## Mn2FeAl3 (P4/mmm)
DFT (PBEsol) results
largest atomic moment: 2.09 μB
magnetisation: 0.00 T
size of the spin polarisation at Fermi level: 0.00 %
lead of parallel spins over the best other order: -21 meV per magnetic atom

## trigonal Hf1 I6 V1 (P-31m)
r2SCAN+U results
density: 5.00 g/cm³
energy above competing phases: -1 meV/atom

## tetragonal Ir2 La1 Ti2 (I4/mmm), u: 4.4, double counting: fixed, bands: pbesol, kelvin: 600
PBEsol+DMFT at 600 K with U = 4.4 eV and a fixed double counting, paramagnetic results
paramagnet's gap by DMFT: 0.0 eV
mass enhancement by DMFT: 1.12
electronic heat capacity coefficient γ by DMFT, per formula unit: 13.6 mJ/(mol K²)
paramagnet's largest lasting local moment along one axis by DMFT: 0.14 μB
largest instantaneous local moment along one axis by DMFT: 1.584 μB

## zinc blende gallium(III) arsenide (F-43m)
AFQMC on the volume (with the RPA's size correction) results
bulk modulus by AFQMC: 87 GPa
volume by AFQMC: 22.54 Å³ per atom
correction by AFQMC to the volume: -0.9 %
experiment: bulk modulus 75.5 GPa (300 K, adiabatic), volume 22.59 Å³/atom (diffraction)

## HfRhZn (Cmcm)
r2SCAN meta-GGA results
magnetic moment: 0.00 μB/atom

## α-boric oxide (P3121)
derived from r2SCAN and from diffusion Monte Carlo on cohesion (with LDA's fixed nodes) results
cohesive energy per volume by diffusion Monte Carlo: 0.729 eV/Å³

## monoclinic C3H8S2 (P21/c)
r2SCAN+D4 results
volume: 10.3 Å³/atom

## tetragonal Cu1 Ga1 Te4 Zn2 (I-42m)
DD-r2SCANH with spin-orbit coupling results
excess of the least direct gap over the band gap by DD-r2SCANH: 0.00 eV

## spinel zinc gallate (Fd-3m), (100) surface plane
r2SCAN meta-GGA results
ionization potential: 6.34 eV

## cubic Co1 Ge1 Mn3 (P213)
r2SCAN meta-GGA results
remark: the magnetic order is undecided
largest atomic moment: 3.81 μB
magnetisation: 1.41 T
size of the spin polarisation at Fermi level: 11 %
lead of parallel spins over the best other order: -18 meV per magnetic atom

## La2Os (Pnma)
r2SCAN meta-GGA results
density: 9.36 g/cm³
energy above competing phases: 7 meV/atom
cohesive energy: 5.51 eV/atom
states at Fermi level: 0.61 per eV per atom

## Fe3Ni (Cmmm)
r2SCAN meta-GGA results
volume: 11.5 Å³/atom

## Ca3PCl3 perovskite
AFQMC on cohesion (with the RPA's size correction) results
cohesive energy by AFQMC: 4.17 eV per atom
share of the cohesive energy that comes from correlation: 26 %

## orthorhombic B3 Co1 V1 (Cmcm), (170) surface plane, no spin
r2SCAN meta-GGA results
work function: 4.87 eV

## orthorhombic Fe1 Ge4 Sm2 (Amm2)
r2SCAN meta-GGA results
density: 7.50 g/cm³
energy above competing phases: 24 meV/atom
states at Fermi level: 0.41 per eV per atom

## tetragonal Ni5 Pt2 (P4/mmm), double counting: fixed, bands: r2scan, kelvin: 600
r2SCAN+DMFT at 600 K with a fixed double counting results
magnetic ions' share of the states at the poorer edge of the gap by DMFT, taken as 0 if there is no gap or a wide band sets it: 0.00 %

## monoclinic C14H12O3N4 (P21), gap: HSE06, wavelength: 589, thickness: 500
an independent-particle absorption spectrum (r2SCAN+D4, shifted to HSE06's gap) results
calculated height of the onset of absorption above the band gap: 0.13 eV
refractive index at 589 nm: 2.11
birefringence at 589 nm: 0.844

## triclinic Ag1 Ga1 S5 Zn3 (P1)
GW (G0W0@r2SCAN) results
calculated band gap: 3.10 eV

## fluorite-type PtIn2
r2SCAN meta-GGA results
formation energy: -0.61 eV/atom

## monoclinic Ga2 Mg2 N4 Sr1 (C2/m), (001) surface plane
r2SCAN meta-GGA results
remark: may be polar
surface energy: 2.12 J/m2

## orthorhombic Ga1 O6 Y3 (Cmc21)
derived from G0W0@HSE06 results
widening of HSE06's gap by G0W0: 1.01 eV

## B2 HfCo (Pm-3m), (110) surface
r2SCAN meta-GGA results
work function: 4.13 eV

## HfTi2C3 (P-3m1)
r2SCAN meta-GGA results
magnetic moment: 0.00 μB/atom

## tetragonal Ni1 Ti2 (I4/mmm), (105) surface plane, no spin
r2SCAN meta-GGA results
surface energy: 2.24 J/m2